Calculated properties

At the r2SCAN meta-GGA level, CaAuAs in I41md shows a V/N of 23.0 Å³ per atom.

According to r2SCAN+rVV10, La4Cu2O4Se3 in I4/mmm has a calculated E_gap of 1.98 eV.

At the r2SCAN meta-GGA level, MgRhIn2 in Cmcm shows a B_0 of 84 GPa.

According to GGA-PBE, HfZrCl8 in Pma2 has a mass per unit volume of 2.22 g/cm3, an E_hull (compound itself excluded from the hull) of 30 meV per atom and an atomization energy per atom of 4.24 eV atom⁻¹.

According to r2SCAN meta-GGA, CeOF in P4/nmm has a V/N of 15.5 Å³ per atom.

At the r2SCAN meta-GGA level, AgRhF4 in Cmmm shows a V/N of 14.7 Å³ per atom.

According to GGA-PBE, rubidium hexafluorotantalate (RbTaF6) in Cmcm has a V/N of 30.9 Å³ per atom.

At the r2SCAN meta-GGA level, CuMnInTe3 in Cm shows a maximum local magnetic moment of 4.34 Bohr magnetons, a net magnetization of 0.00 T and a magnetic energy difference ΔE = E_other − E_FM (lowest-energy other order) of -35 meV per magnetic atom.

According to r2SCAN meta-GGA, Pt3Bi2Se2 in I213 has a formation enthalpy of -0.34 eV atom⁻¹.

According to r2SCAN meta-GGA, CsFeO2 in Ima2 has a mass per unit volume of 4.98 g/cm3 and an atomization energy per atom of 4.54 eV atom⁻¹.

According to HSE06 hybrid DFT, CsBeF3 in Pnma has a formation enthalpy of -3.28 eV atom⁻¹.

According to r2SCAN+rVV10, Hg3Au2S4 in P-42c has a modulus of rigidity (G) of 9 GPa and a Young modulus of 26 GPa.

According to r2SCAN+rVV10, TaNbMoSe6 in P1 has a mass per unit volume of 7.23 g/cm3, an E_hull (compound itself excluded from the hull) of 19 meV per atom, an atomization energy per atom of 5.03 eV atom⁻¹ and a density of states at the Fermi energy of 0.66 per eV per atom.

According to r2SCAN+U, CdZnV4O8 in I-4 has a maximum local magnetic moment of 1.53 Bohr magnetons, a net magnetization of 0.00 T and a magnetic energy difference ΔE = E_other − E_FM (lowest-energy other order) of -13 meV per magnetic atom.

At the HSE06 hybrid DFT level, CsAuSe2 in P4/mbm shows a calculated E_gap of 1.81 eV.

According to HSE06 hybrid DFT, Tl2Cu2SnS4 in Ibam has a calculated E_gap of 0.99 eV. In experiments on it, the band gap is 1.4 eV (powder).

At the r2SCAN meta-GGA level, HoHO in F-43m shows a mass per unit volume of 8.43 g/cm3 and an E_hull (compound itself excluded from the hull) of -31 meV per atom.

At the r2SCAN+U level, KFeMoO5 in Ima2 shows a V/N of 16.4 Å³ per atom.

According to r2SCAN+U, NaV4O5 in Cm has a formation enthalpy of -2.17 eV atom⁻¹.

According to r2SCAN meta-GGA, Cs3Au2I in Cmmm has a mass per unit volume of 5.94 g/cm3, an E_hull (compound itself excluded from the hull) of 16 meV per atom and an atomization energy per atom of 2.51 eV atom⁻¹.

According to r2SCAN meta-GGA, Ti5P3 in P63/mcm (remark: the magnetic order is undecided) has a maximum local magnetic moment of 0.23 Bohr magnetons, a net magnetization of 0.10 T, an abs(P(E_F)) of 22 % and a magnetic energy difference ΔE = E_other − E_FM (lowest-energy other order) of 1 meV per magnetic atom.

At the r2SCAN+rVV10 level, RbPaF6 in Cmme shows a mass per unit volume of 4.85 g/cm3, an E_hull (compound itself excluded from the hull) of 81 meV per atom and an atomization energy per atom of 5.42 eV atom⁻¹.

At the r2SCAN meta-GGA level, LaCuZn4Si2 in P4/mmm shows a B_0 of 92 GPa.

According to r2SCAN meta-GGA, NiV3S6 in C2/m has a mass per unit volume of 3.90 g/cm3, an E_hull (compound itself excluded from the hull) of 67 meV per atom, an atomization energy per atom of 4.62 eV atom⁻¹ and a density of states at the Fermi energy of 0.44 per eV per atom.